DFT results

PBEsol run on RuCoNi2Si8 (P2/m), at 2.5 GPa finished: average DOS within approximately ±0.4 eV of the Fermi level = 0.283 states/eV per atom
PBEsol run on ordered Hf0.5Ti0.5NbN2 (P2/m), +1.5% equibiaxial strain in (001) finished: calculated band gap = 0.0 eV
r²SCAN run on ordered Ta0.5Nb0.5PO5 (Pm) finished: calculated band gap = 2.5 eV
PBEsol run on ordered Sc0.75Al0.25N (R-3m), -0.8% [0001] uniaxial strain finished: calculated band gap = 0.0 eV
PBEsol0 run on cubic SrTiO3 finished: calculated smallest valence-to-conduction band gap at the same k-point = 4.314 eV; vs observed: smallest direct gap = 3.77 eV (cubic perovskite, single crystal, 300 K, spectroscopic ellipsometry)
PBE run on tetragonal RbTaO3 finished: CBM effective mass = 0.43 m0
PBEsol run on Hf2ZrNbN4 (P3m1), at 5 GPa finished: a-axis length = 3.051 Å, unit cell dimension c = 11.34 Å, crystallographic density Dx = 10.84 g/cm3, average nearest-neighbor distance = 2.242 Å, mean distance between the niobium site and the 6 closest atoms = 2.250 Å
SevenNet-l3i5 (machine-learned potential) run on tetragonal Ru2Si3, +0.75% equibiaxial strain in (001) finished: mean atomic volume = 14 Å³/atom; vs observed: unstrained Ru2Si3 (P-4c2): volume = 13.47 Å³/atom (diffraction)
r2SCAN+D3(BJ) run on PbZnSe2 (R-3m), at a pressure of 1 GPa finished: average DOS within approximately ±0.2 eV of the Fermi level = 0.027 states/eV per atom
GFN1-xTB (tight binding) run on wurtzite AlP (P63mc) finished: mean atomic volume = 22 Å³/atom
PBEsol run on V4Zn5 (I4/mmm), -1.6% equibiaxial strain in (001) finished: strain along the (001) plane normal = 2.261 %
PBEsol run on zinc-blende SiGe (F-43m), -2.25% biaxial strain in the (001) plane finished: mean atomic volume = 21 Å³/atom
LDA run on TaCuAl10 (R-3) finished: average DOS within approximately ±0.4 eV of the Fermi level = 0.426 states/eV per atom
SevenNet-l3i5 (machine-learned potential) run on MgAg (Pm-3m), lattice parameters set to MgPd values (remark: without LO-TO splitting) finished: highest optical phonon frequency at Γ = 239 cm-1
PBE run on Li2CdSnS4 (Pmn21), +3% biaxial strain in the (010) plane, other dimensions held finished: calculated band gap = 1.8 eV; vs observed: unstrained Li2CdSnS4 (orthorhombic, Pmn21): band gap = 3.26 eV
WC run on NaLuS2 (R-3m), +4.5% uniaxial strain along [1-100] finished: calculated band gap = 2.2 eV